First-principles data

1. K₂HfI₆ (R3̄): HSE06+D3 (remark: without LO-TO splitting) highest-frequency Γ mode without LO–TO splitting 150 cm⁻¹
2. ZrW2C (P63/mmc): HSE06 hybrid DFT (remark: without LO-TO splitting) highest-frequency Γ mode without LO–TO splitting 680 cm⁻¹
3. CsRbS (P42/mmc): r2SCAN meta-GGA (remark: without LO-TO splitting) highest-frequency Γ mode without LO–TO splitting 177 cm⁻¹
4. N (C222₁), at 1 GPa: r2SCAN+D3(BJ) (remark: without LO-TO splitting) highest-frequency Γ mode without LO–TO splitting 2417 cm⁻¹ [experimental value: N2 (Pa-3) at ambient pressure: highest zone-centre phonon = 2328 cm⁻¹ (Raman)]
5. CsKPdGe₂ (P6̄m2): HSE06 hybrid DFT (remark: without LO-TO splitting) highest-frequency Γ mode without LO–TO splitting 399 cm⁻¹
6. CdHg₃ZnS₅ (R3m), at 1 GPa: DFT (PBEsol) (remark: without LO-TO splitting) highest-frequency Γ mode without LO–TO splitting 324 cm⁻¹
7. V₃W₅ (Im3̄m): vdW-DF2 (remark: without LO-TO splitting) highest-frequency Γ mode without LO–TO splitting 274 cm⁻¹
8. Ba₃SrNb₂O₉ (P3̄m1), +3% uniaxial strain along [11-20]: DFT (PBEsol) (remark: without LO-TO splitting) highest-frequency Γ mode without LO–TO splitting 815 cm⁻¹
9. zinc-blende NiN: BEEF-vdW (remark: without LO-TO splitting) highest-frequency Γ mode without LO–TO splitting 501 cm⁻¹
10. Fe₂Co₃Sn (P3̄m1), on the lattice of Fe2Co3Ge: SevenNet-l3i5 (machine-learned potential) (remark: without LO-TO splitting) highest-frequency Γ mode without LO–TO splitting 305 cm⁻¹
11. SrLa (P3̄m1): HSE06 hybrid DFT (remark: without LO-TO splitting) highest-frequency Γ mode without LO–TO splitting 111 cm⁻¹
12. chalcopyrite CuGaS₂ (I4̄2d), -3% uniaxial strain along [110]: HSE06 hybrid DFT (remark: without LO-TO splitting) highest-frequency Γ mode without LO–TO splitting 372 cm⁻¹ [experimental value: unstrained CuGaS2 (chalcopyrite, I-42d): highest zone-centre phonon = 372 cm⁻¹ (Raman spectroscopy)]
13. CsLuInF₇ (Amm2): DFT (PBEsol) (remark: without LO-TO splitting) highest-frequency Γ mode without LO–TO splitting 495 cm⁻¹
14. Hf₂TiCoV₄Ge₄ (Amm2), at 5 GPa: PET-OMat-S (machine-learned potential) (remark: without LO-TO splitting) highest-frequency Γ mode without LO–TO splitting 330 cm⁻¹
15. MnP-type NiSi (Pnma), -1% biaxial strain in the (100) plane: GFN1-xTB (tight binding) (remark: doubtful: it relaxed to a cell whose proportions differ from the given one's by over 8%; without LO-TO splitting) highest-frequency Γ mode without LO–TO splitting 295 cm⁻¹ [experimental value: NiSi (Pnma): highest zone-centre phonon = 398 cm⁻¹ (film, Raman scattering at room temperature)]
16. PdCuGa₂ (Fm3̄m): GAM (remark: without LO-TO splitting) highest-frequency Γ mode without LO–TO splitting 197 cm⁻¹
17. In₅AlP₆ (P3m1): DFT (PBEsol) (remark: without LO-TO splitting) highest-frequency Γ mode without LO–TO splitting 427 cm⁻¹
18. NbCdGa2 (P4/mmm), on the lattice of HfCdGa2: HSE06 hybrid DFT (remark: without LO-TO splitting) highest-frequency Γ mode without LO–TO splitting 184 cm⁻¹
19. Sn2GeSi (P-6m2): r2SCAN meta-GGA (remark: without LO-TO splitting) highest-frequency Γ mode without LO–TO splitting 433 cm⁻¹
20. Ag₅Au (Pmmm): r2SCAN meta-GGA (remark: without LO-TO splitting) highest-frequency Γ mode without LO–TO splitting 159 cm⁻¹
21. VNi (P4/mmm): DFT-LDA (remark: without LO-TO splitting) highest-frequency Γ mode without LO–TO splitting 290 cm⁻¹
22. L10 AuCu (P4/mmm), +2% uniaxial strain along [100]: r2SCAN meta-GGA (remark: without LO-TO splitting) highest-frequency Γ mode without LO–TO splitting 192 cm⁻¹
23. TiReS₂Te₂ (P3m1): HSE06+D3(BJ) (remark: without LO-TO splitting) highest-frequency Γ mode without LO–TO splitting 410 cm⁻¹
24. Cs₂RbPF₆ (Fm3̄m): r2SCAN meta-GGA (remark: without LO-TO splitting) highest-frequency Γ mode without LO–TO splitting 476 cm⁻¹